Task: estimate the PBEsol result for tetragonal Fe2B (space group I4/mcm) (at 8 GPa).
Answer: volume 8 Å³ per atom
In experiments on Fe2B (I4/mcm) at ambient pressure, the volume is 9.24 Å³/atom (diffraction).

Task: estimate the HSE06 result for AuIr$_2$Zn$_4$ (space group Cmmm).
Answer: calculated band gap 0.0 eV

Q: What does HSE06 give for ordered Ga$_{0.4}$Al$_{0.6}$P$_{0.6}$Sb$_{0.4}$ (space group Imm2)?
A: The calculated band gap is 1.5 eV.

Q: What does HSE06 give for Mg5ZnS2Te4 (space group P3m1) (-1.2% biaxial strain in the (0001) plane)?
A: The lowest optical phonon at the zone centre (negative if imaginary) is 23.98 cm⁻¹.

Task: estimate the r2SCAN result for AuBiOSe (space group Cmme) (on the lattice of AuBiOS).
Answer: mean distance to the nearest neighbour 2.404 Å and mean distance from the Se site to its 2 nearest neighbours 2.473 Å

Q: What does HISS give for Pb$_3$Se$_2$Te$_2$Zn (space group Amm2)?
A: The calculated band gap is 1.0 eV.

Q: What does r2SCAN+rVV10 give for Co$_2$InZr (space group Immm)?
A: The magnetic moment is 0.3 μB per atom.

Task: estimate the HSE03 result for La$_4$Sc (space group R$\bar{3}$m) (at 2 GPa).
Answer: density of states within about 0.2 eV of the Fermi level 1.234 states/eV per atom

Task: estimate the r2SCAN result for XA-type AlFeMn$_2$.
Answer: magnetic moment 2.3 μB per atom

Task: estimate the r2SCAN+D3(BJ) result for BeZnSe2 (space group P-4m2).
Answer: calculated band gap 3.1 eV

Q: What does PET-OMat-S (machine-learned potential) give for Nb$_3$P$_4$V (space group P3m1) (remark: doubtful: it relaxed to a cell whose proportions differ from the given one's by over 8%; without LO-TO splitting)?
A: The highest zone-center phonon is 374 cm⁻¹.

Task: estimate the r2SCAN result for bismuth trifluoride (space group Cmcm).
Answer: lattice constant a 3.819 Å, lattice constant b 7.866 Å, lattice constant c 7.248 Å, density 8.114 g/cm³, mean distance to the nearest neighbour 2.305 Å and mean distance from Bi to its 9 nearest neighbours 2.424 Å
Experiment gives BiF3 (phase not stated) a density of 8.32 g/cm³.